crystal  symmetry  case  measured  theory  remark  volume [Å³/atom]
Ga$_{2}$S$_{2}$Se  P$\bar{3}$m1  -  -  PBE+D3(BJ)  -  23
ordered Sn$_{0.25}$Ge$_{0.125}$Si$_{0.625}$  P3m1  -  -  PET-OMat-S (machine-learned potential)  -  24
Cs$_{2}$SrV$_{4}$O$_{12}$ (cesium strontium vanadium oxide)  P4/mmm  at 1.5 GPa  Cs2SrV4O12 (P4/mmm) at ambient pressure: volume 18.40 Å³/atom (diffraction)  DFT-PBEsol  -  18
Ta$_{2}$Nb$_{3}$VN$_{6}$ (tantalum niobium vanadium nitride)  P3m1  P3m1 order with 0% unlike pairs  -  PET-OMat-S (machine-learned potential)  -  11
InAlO3  R3c  -  -  DFT-PBEsol  -  10
BiRuO$_{3}$ (bismuth ruthenium oxide)  R3m  -  -  DFT-PBE  -  13
ordered Sc$_{0.5}$In$_{0.5}$N  P3m1  -  -  PET-OMAD-S+D3(BJ) (machine-learned potential)  -  14
gallium phosphide  -  -  volume 20.24 Å³/atom (diffraction)  DFT-r2SCAN  -  20
PbSiGe$_{2}$  P3m1  +3% biaxial strain in the (0001) plane  -  DFT-PBEsol  -  27
wurtzite mercury telluride  -  -0.75% biaxial strain in the (11-20) plane  unstrained HgTe (F-43m): volume 33.85 Å³/atom (diffraction)  DFT-PBEsol  -  35
HfTi$_{2}$Mo$_{3}$N$_{6}$ (hafnium titanium molybdenum nitride)  P3m1  +1.6% biaxial strain in the (0001) plane  -  DFT-PBEsol  -  10
Zn$_{4}$SiGe$_{3}$N$_{8}$  P1  -1.2% uniaxial strain along [010]  -  PET-OMAD-S (machine-learned potential)  -  12
ordered Zr$_{0.25}$Ti$_{0.75}$O$_{2}$  P$\bar{4}$m2  at 8 GPa  -  rigid-ion Morse (force field)  -  12
GeCO$_{4}$  F$\bar{4}$3m  -  -  LAK  -  15
barium sulfide  P6$_{3}$/mmc  +2.4% uniaxial strain along [1-100]  unstrained BaS (Fm-3m): volume 32.58 Å³/atom (diffraction)  PET-OMat-S (machine-learned potential)  -  34
YAlO3  R32  -  YAlO3 (P63/mmc): volume 12.34 Å³/atom (diffraction)  SevenNet-0 (machine-learned potential)  -  12
ZrWS$_{4}$ (zirconium tungsten sulfide)  P$\bar{6}$m2  +2% biaxial strain in the (0001) plane  -  GFN1-xTB (tight binding)  doubtful: it relaxed to a cell whose proportions differ from the given one's by over 8%  20
L10 NiPt  P4/mmm  -  -  PET-OMat-S (machine-learned potential)  -  13
TmMnB$_{3}$C  Pbam  -  -  DFT-PBE  -  9
CuIn$_{4}$ intermetallic  C2/m  -  -  DFT-r2SCAN  doubtful: it relaxed to a cell whose proportions differ from the given one's by over 8%  23
TaW$_{2}$ZrS$_{8}$ (tantalum tungsten zirconium sulfide)  Pmm2  -  -  GFN1-xTB (tight binding)  -  18
LaNbO4  P-4m2  -  LaNbO4 (C2/c): volume 13.95 Å³/atom (diffraction)  DFT-PBEsol  -  12
ScAlSi$_{2}$O$_{7}$  C2  -1.5% biaxial strain in the (100) plane  -  SevenNet-l3i5 (machine-learned potential)  -  11
B2 CaCd  -  -  -  DFT-r2SCAN  -  28